TiSi, film with its surfaces parallel to the (100) planes, ca. 7 Å thick, outermost titanium exchanged for hafnium | r²SCAN | electron work function 3.61 eV
Ag, film with its surfaces parallel to the (0001) planes, ca. 12 Å thick, outermost silver exchanged for gold | GGA-PBEsol (remark: doubtful) | electron work function 5.07 eV
Al₂CS(112̄0) slab [R3m], d_slab = 5.2 Å | GGA-PBEsol | electron work function 4.43 eV
2H-TaS₂ [P6₃/mmc], 2D sheet, 2L | DFT-LDA | electron work function 6.21 eV [experimental value: TaS2 (P63/mmc): work function 5.6 eV]
TaBiSe₄, 2D sheet | rev-vdW-DF2 | electron work function 5.66 eV
CaF2-type NiSi₂(111) slab, d_slab = 9.3 Å | GGA-PBEsol | electron work function 4.55 eV [experimental value: NiSi2 (Fm-3m): work function 5.03 eV]
hcp Zn [P63/mmc], (11-20) surface, 9.2 Å film | PBE+D4 | electron work function 4.20 eV [experimental value: Zn (P63/mmc): work function 4.31 eV (293 K, photoelectric threshold)]
ZrGa2-type Al₂Ti(100) slab, d_slab = 7.9 Å | GGA-PBE | electron work function 4.21 eV
ordered In₀.₅Ga₀.₅(110) slab [Pm3̄m], d_slab = 12.5 Å | r²SCAN | electron work function 3.95 eV
Au₃La, film with its surfaces parallel to the (0001) planes, ca. 7 Å thick, outermost lanthanum exchanged for lithium | GGA-PBEsol | electron work function 4.60 eV
PbSiAs₂ [R3m], 2D sheet, 2L | DFT-LDA (remark: doubtful) | electron work function 4.01 eV
C [R3̄m], 2D sheet, 2L | PBE+D2 | electron work function 4.26 eV [experimental value: C (graphene, P63/mmc): work function 4.39 eV (monolayer, threshold X-PEEM)]
ZnAgMg₂(110) slab [Fm3̄m], d_slab = 11.7 Å | GGA-PBE | electron work function 4.00 eV
Zr₂HfN₃(110) slab [I4/mmm], d_slab = 9.2 Å | GGA-PBE | electron work function 2.18 eV
Co₂La₂O₃Se₂(100) slab [I4/mmm], d_slab = 4.0 Å | r²SCAN (remark: not the ground state) | electron work function 4.58 eV
NiO, 2D sheet | GGA-PBE | electron work function 4.91 eV
Ni₂CoSi₆(100) slab [Immm], d_slab = 3.8 Å | DFT-LDA | electron work function 4.91 eV
LuB2, (11-20) film, about 10 Å thick, with Sc for the outermost Lu | GGA-PBEsol | electron work function 3.75 eV
Cu3Sn [P63/mmc], (0001) surface, 6.4 Å film | r²SCAN | electron work function 4.64 eV
Mo₃CrC₂N₂(112̄0) slab [P6̄m2], d_slab = 5.6 Å | GGA-PBEsol (remark: doubtful) | electron work function 4.19 eV
NiCuSeTe(112̄0) slab [R3m], d_slab = 7.3 Å | BLYP | electron work function 4.37 eV
CuCo(112̄0) slab [P6̄m2], d_slab = 3.7 Å | GGA-PBEsol | electron work function 4.61 eV
nickeline (NiAs) [P6₃/mmc], (101̄0) surface plane, d_slab = 6.3 Å | GGA-PBE | electron work function 4.94 eV
PdPb2Sn2 [P2/c], (100) surface, 6.0 Å film | GGA-PBEsol | electron work function 4.04 eV
ordered Mo₀.₂₅W₀.₇₅Te₂, 2D sheet | GGA-PBEsol | electron work function 4.46 eV
NbSSe, neutral S vacancy in a sheet, 36-site supercell | GGA-PBE (remark: doubtful) | electron work function 5.38 eV
face-centered cubic Mg(001) slab, d_slab = 11.3 Å | GGA-PBE | electron work function 3.50 eV [experimental value: Mg (P63/mmc): work function 3.6 eV (W0 in W = W0 + alpha T, extrapolated to 0 K, thermionic emission)]
SiC(112̄0) slab [P3m1], d_slab = 6.2 Å | optB88-vdW | electron work function 5.11 eV [experimental value: SiC (alpha, P63mc): work function 4.6 eV (300 K)]
Ti₈CN₃(100) slab [Cmmm], d_slab = 3.5 Å | r²SCAN | electron work function 3.64 eV
PtTiGe₂(100) slab [Pmn2₁], d_slab = 7.4 Å | GGA-PBE | electron work function 4.38 eV
TaSnS4, Y substituting for Ta in a sheet, 1 in 6 | GGA-PBEsol | electron work function 5.55 eV
NbN, film with its surfaces parallel to the (112̄0) planes, ca. 9 Å thick, outermost niobium exchanged for zirconium | DFT-LDA | electron work function 3.87 eV